Ta₃Hf₂N₅ (space group Amm2, #38); MACE-MPA-0 (machine-learned potential); lowest optical phonon at the zone centre (negative if imaginary): 63.84 cm⁻¹
Cu₃TaAs₂I₂ (space group Cmm2, #35); WC; calculated band gap: 0.43 eV
barium zirconium trisulfide (space group P6₃/mmc, #194); PBEsol (remark: doubtful: it includes the strain energy of another functional's geometry); formation energy: -1.82 eV per atom
Ni₄GeSi₃ (space group Pm, #6); AM05; density of states within about 0.2 eV of the Fermi level: 0.272 states/eV per atom
Ga₂Al₄PAs₅ (space group P3m1, #156), +3.6% shear strain between [0001] and [1-100]; HSE06@PBE; calculated band gap: 1.78 eV
Ga₃Sb₂P₅ (space group R3m, #160); r²SCAN+rVV10; calculated smallest direct gap: 0.608 eV
HfTiSi₂ (space group Pmm2, #25); r2SCAN (remark: doubtful: it includes the strain energy of another functional's geometry); formation energy: -0.49 eV per atom
SnHfO4 (space group P-421m); r²SCAN+rVV10; calculated smallest direct gap: 3.268 eV
VNbO5 (space group Pm), +1.6% biaxial strain in the (001) plane; PBE (remark: doubtful); electron effective mass: 1.03 electron masses
SrCdPF (space group P4/nmm, #129); r2SCAN; volume: 20.2 Å³ per atom
Ge₃Hf₃N₈ (space group P6̄, #174); r2SCAN; calculated smallest direct gap: 2.042 eV
Er₂CoGe₂ (space group C2/m, #12); PBE; lattice constant a: 10.34 Å; lattice constant b: 4.169 Å; lattice constant c: 10.11 Å; β of the conventional cell: 117.4 °
η-AuSn₄ (space group Ccce, #68), +1.5% biaxial strain in the (010) plane, other dimensions held; r2SCAN; mean distance to the nearest neighbour: 2.913 Å; shortest distance from Sn to its first shell of neighbours: 2.913 Å; longest distance from Sn to its first shell of neighbours: 3.105 Å
GaHF2 (space group P4/mmm); PBE; mean electronic relative permittivity: 3.006
orthorhombic barium metatitanate, +2% biaxial strain in the (100) plane; rigid-ion Morse (force field) (remark: doubtful); volume: 13.1 Å³ per atom; vs lab value: unstrained BaTiO3 (Amm2): volume = 12.87 Å³/atom (diffraction)
NaLiB₂O₄ (space group I4̄, #82); SCAN; calculated band gap: 7.43 eV